- Al5P3Se3 [Cm], (101) facet: r2SCAN surface formation energy 0.78 J/m²
- ScSbSe3 [P2_1/m]: r2SCAN+D4 compression modulus 31 GPa
- CuMg2GaSe4 [I-4], temperature: 600, bands: hse06, carriers: electrons, doping: 19: r2SCAN's bands fitted to HSE06's (with spin-orbit coupling) energy gap Eg of the band structure used, at the HSE06+SOC level 2.14 eV
- ScSnO [P4/nmm]: r2SCAN ΔHf -2.20 eV per atom
- stannite-type Cu2CdGeTe4: r2SCAN volume 28.7 A^3/atom
- Sc3Ga5O12 [Ia-3d]: r2SCAN compression modulus 182 GPa
- NiWO4 [P2_1/c]: r2SCAN compression modulus 190 GPa; vs experiment: NiWO4 (monoclinic wolframite, P2/c): bulk modulus = 137 GPa (powder, high-pressure synchrotron XRD)
- Cs2AgCd [R3m]: r2SCAN volume 55.7 A^3/atom
- Ba2Ag2Se3 [C2/m]: r2SCAN+rVV10 ΔHf -1.38 eV per atom
- Hg3GeO4 [P1]: r2SCAN+rVV10 largest longitudinal-mode acousto-optic figure of merit 334.72 10⁻¹⁵ s³/kg, largest Brillouin scattering figure of merit n⁷p²/ρv 1902.1 10⁻⁹ m² s/kg, dn_avg/dP 58.19 10⁻³ per GPa
- TiSi2O6 [C2/c]: r2SCAN modulus of rigidity (G) 72 GPa, modulus of elasticity in tension 178 GPa
- cubic SrZrO3 [Pm-3m]: PBE0 calculated direct band gap 6.02 eV, mass density 5.32 g/cc, energy above the lowest-energy combination of other phases 48 meV/atom; vs experiment: density = 5.48 g/cm³ (cubic, theoretical (X-ray) density)
- MnFeGa2 [P4/mmm]: r2SCAN+rVV10, for the best-conducting or the mean polarisation (remark: above a zero of ε1 at 0.74 eV that is too damped to count) lowest plasmon energy ħω_p (highest-conductivity or averaged polarization) 16.33 eV
- Al2HfO5 [Cmcm]: r2SCAN modulus of rigidity (G) 85 GPa, modulus of elasticity in tension 220 GPa
- Ni7Ir [Fm-3m]: PBEsol compression modulus 242 GPa
- Ca4Se3S [R3m]: r2SCAN+rVV10 net magnetic moment μ 0.00 μB/atom
- Rb2KAlF6 [Fm-3m], (111) facet: r2SCAN surface formation energy 0.43 J/m²
- TaCuAl [Amm2], (102) facet: r2SCAN surface formation energy 2.52 J/m²
- NaBeSb [P6_3/mmc], temperature: 900, bands: hse06, carriers: electrons, doping: 19: perturbation theory (r2SCAN) electronic relative permittivity εel provided to AMSET 8.6
- CaMg30VO32 [P4/mmm]: r2SCAN+U ΔHf -3.01 eV per atom
- Cd2GeSiAs4 [I-4]: r2SCAN+rVV10 highest principal lattice thermal conductivity (LTC) at 300 K from an r2SCAN phonon BTE calculation 7.11 W/(m·K)
- Al2Si2O7 [C2/c]: AMSET (on r2SCAN's bands) electron drift mobility in the photodiode 163.9 cm²/Vs, photodiode hole mobility μh 5.7 cm²/Vs
- LaAsO4 [I41/a]: Boltzmann equation in the hybrid HSE06 relative coherence contribution to the lattice thermal conductivity at 300 K (BTE, HSE06) 4.33 %, max/min LTC anisotropy at 300 K (DFT-HSE06 + BTE) 1.43, min. principal κL (300 K, BTE, HSE06) 4.53 W/(m·K), HSE06 mean relative line width of the phonon modes at 300 K from the Peierls-Boltzmann equation 1.33 %, average lattice thermal conductivity at 300 K (HSE06) 5.83 W/(m·K)
- Pd4Ag3 [R-3m]: r2SCAN rms Fermi velocity 5.60 10⁵ m/s, intraband plasma frequency for a-axis polarisation 6.35 eV, unscreened plasma frequency along b 6.35 eV, c-axis plasma energy ħω_p 4.97 eV